[DFT (LDA)] Ti3Sn (space group Pmmn): density of states within about 0.2 eV of the Fermi level = 1.100 states/eV per atom
[DFT (PBEsol)] La4S2TeSeH4 (space group C2/m) (remark: without LO-TO splitting): highest zone-center phonon frequency = 1080 cm-1
[HSE12] La2NiO2 (space group I4/mmm), on the lattice of La2NiN2: density of states within about 0.2 eV of the Fermi level = 0.318 states/eV per atom
[DFT (r2SCAN)] MnPd7 (space group Fm-3m) (remark: not the ground state): lowest optical phonon at the zone centre (negative if imaginary) = 90.76 cm⁻¹
[PET-OMat-S (machine-learned potential)] MgHg3TeSe3 (space group Cm): lowest optical phonon at the zone centre (negative if imaginary) = 21.42 cm⁻¹
[QSGW] wurtzite BP (space group P63mc), -3.6% uniaxial strain along [0001], other dimensions held: computed band gap = 1.87 eV; vs experiment: unstrained BP (F-43m): band gap = 2.0 eV (300 K)
[DFT (LDA)] Zn4Se3Te (space group Cm): volume = 22.7 Å³/atom
[DFT (LDA)] Mo2Ru3Cu2Rh (space group Amm2): density of states within about 0.2 eV of the Fermi level = 0.721 states/eV per atom